| formula | space group | case | measured | theory | remark | result |
|---|---|---|---|---|---|---|
| NiHfSi2 | Pmn21 | +1.5% uniaxial strain along [100] | - | PBE | - | average volume per atom 14 A^3/atom |
| Th2N2Te | I4/mmm | - | - | r²SCAN | - | theoretical band-gap energy 2.0 eV |
| Sn2Pt2S7Se | Cm | +3% uniaxial strain along [100], other dimensions held | - | r2SCAN+D3(BJ) | - | electron effective mass 0.59 m_0 |
| Si2N2O | Cmc21 | +3% biaxial strain in the (010) plane, other dimensions held | - | r²SCAN | - | hole conductivity effective mass (directional harmonic mean) 1.931 m_0 |
| Zr2SrBaO6 | P4/mmm | -1.5% biaxial strain in the (001) plane | - | rigid-ion Morse (force field) | - | average volume per atom 14 A^3/atom |
| LiF | Fm-3m | +0.5% uniaxial strain along [001] | unstrained LiF (Fm-3m): band gap 14.2 eV | PBEsol | - | theoretical direct band gap 9.095 eV |
| V2K3RbF12 | P-4m2 | - | - | PBE+U | - | maximum local spin moment 0.980 μ_B |
| BiAl2LaO6 | R32 | - | - | PBE | - | theoretical direct band gap 2.781 eV |
| Ti2HfC3 | C2/m | - | - | PBEsol | - | density of states N(E) averaged over approximately EF ± 0.4 eV 0.162 states/eV per atom |
| In2O3 | Fdd2 | - | - | PBEsol | - | hole conductivity effective mass (directional harmonic mean) 1.032 m_0 |
| HfZrO4 | P-4m2 | at 4 GPa | - | r²SCAN | - | theoretical band-gap energy 4.8 eV |
| Ti3C2Si | P63/mmc | +3% biaxial strain in the (0001) plane | unstrained Ti3C2Si (P63/mmc): volume 11.96 Å³/atom (diffraction) | CHGNet 0.3.0 (machine-learned potential) | - | average volume per atom 12 A^3/atom |
| YScAlN3 | P3m1 | - | - | r²SCAN | - | shear modulus (VRH average) 122.0 GPa; VRH-averaged elastic modulus E 305.4 GPa; stiffness matrix element C11 375.4 GPa; stiffness matrix element C12 137.0 GPa; stiffness matrix element C13 93.43 GPa |
| AlN | - | on the lattice of GaN | unstrained AlN (hexagonal, P63mc): band gap 6.0 eV | r²SCAN | - | theoretical direct band gap 4.149 eV |
| MgGeO2 | P4mm | at 6 GPa | - | rev-vdW-DF2 | - | dilatation ΔV/V -14.64 % |
| BiAlO3 | R-3 | - | - | optB88-vdW | doubtful: it includes the strain energy of another functional's geometry | formation energy from the elements -2.3 eV atom⁻¹ |
| ReMo2TiS8 | P3m1 | +1% biaxial strain in the (0001) plane | - | PBE+D3(BJ) | - | maximum local spin moment 0.469 μ_B; elastic strain energy 2.289 meV atom⁻¹; average in-plane stress (σxx + σyy)/2 (tensile > 0) 2.269 GPa |
| LiMg | Pm-3m | on the lattice of MgAu | - | PBEsol | without LO-TO splitting | highest optical phonon frequency at Γ 378 1/cm |
| Al3Ni2Co2 | R-3m | -1.2% biaxial strain in the (0001) plane | - | PET-OMat-S (machine-learned potential) | - | average volume per atom 12 A^3/atom |
| CdSiAs2 | R3m | +2.4% biaxial strain in the (0001) plane, other dimensions held | - | PBEsol | - | density of states N(E) averaged over approximately EF ± 0.2 eV 0.276 states/eV per atom; elastic strain energy 11.02 meV atom⁻¹; average in-plane stress (σxx + σyy)/2 (tensile > 0) 2.942 GPa |
| Co5Ru3 | Pmm2 | - | - | MACE-MPA-0 (machine-learned potential) | - | lowest optical-branch frequency at the BZ center (negative for an imaginary mode) 115.8 1/cm |
| SnCdSiGeO7 | P1 | +2.4% uniaxial strain along [010] | - | PET-OMAD-S (machine-learned potential) | - | average volume per atom 13 A^3/atom |
| PbMgLi2 | Fm-3m | on the lattice of Li2CdPb | - | PBEsol | - | density of states N(E) averaged over approximately EF ± 0.2 eV 0.246 states/eV per atom; average vF 8.536 10⁵ m/s; shear modulus (VRH average) 20.23 GPa; VRH-averaged elastic modulus E 50.28 GPa; stiffness matrix element C11 41.26 GPa; stiffness matrix element C12 28.27 GPa |
| MnGe3S2Se2 | Imm2 | -1.5% biaxial strain in the (001) plane | - | PBE | - | net spin moment 0.6 μB per atom |